mBJ predicts that monoclinic MgO3Ti [C2/m] has a m_e* of 1.83 m_0.
GGA-PBEsol gives a sheet of SnO a lattice parameter a of 3.345 angstrom, an average nearest-neighbor distance ⟨d_NN⟩ of 2.129 angstrom and a geometric thickness (center to center of the outermost atoms) of 2.676 angstrom.
PBE0@PBE predicts that hexagonal BBaF10P [P-62m] has a calculated minimum direct band gap of 10.43 eV.
r²SCAN predicts that tetragonal P2Ru2Y [I4/mmm] has a lattice parameter a of 4.032 angstrom, a lattice parameter c of 9.570 angstrom, a density of 7.535 g/cm3, an average nearest-neighbor distance ⟨d_NN⟩ of 2.490 angstrom, a shortest Ru–neighbor distance in the first coordination shell of 2.339 angstrom and a distance from ruthenium to the furthest atom in its first coordination sphere of 2.339 angstrom.
GGA-PBEsol gives a two-dimensional crystal of ordered SnSe1.5Te0.5 (remark: doubtful) a vacuum work function of 5.59 eV.
GW (G₀W₀@PBE) gives beta-InSe [P6_3/mmc] (+1.6% biaxial strain in the (0001) plane, other dimensions held) a calculated band gap of 0.64 eV. In experiments on unstrained InSe (P63/mmc), the band gap is 1.34 eV (12 K, photoluminescence).
rev-vdW-DF2 gives orthorhombic AgBiCl2Se [Cmcm] (on the lattice of AgBiSCl2) an average nearest-neighbor distance ⟨d_NN⟩ of 2.701 angstrom and a mean Se-site bond distance (CN = 4) of 2.628 angstrom.
PBE+D3(BJ) gives tetradymite-type Sb2SeTe2 (-0.75% biaxial strain in the (0001) plane) a lattice parameter a of 4.157 angstrom, a lattice parameter c of 29.55 angstrom, a density of 6.510 g/cm3, an average nearest-neighbor distance ⟨d_NN⟩ of 2.980 angstrom, a shortest Te–neighbor distance in the first coordination shell of 2.978 angstrom and a distance from tellurium to the furthest atom in its first coordination sphere of 2.978 angstrom. Experimentally, unstrained Sb2SeTe2 (R-3m) has a = 4.188, c = 29.937 Å (302 K, diffraction).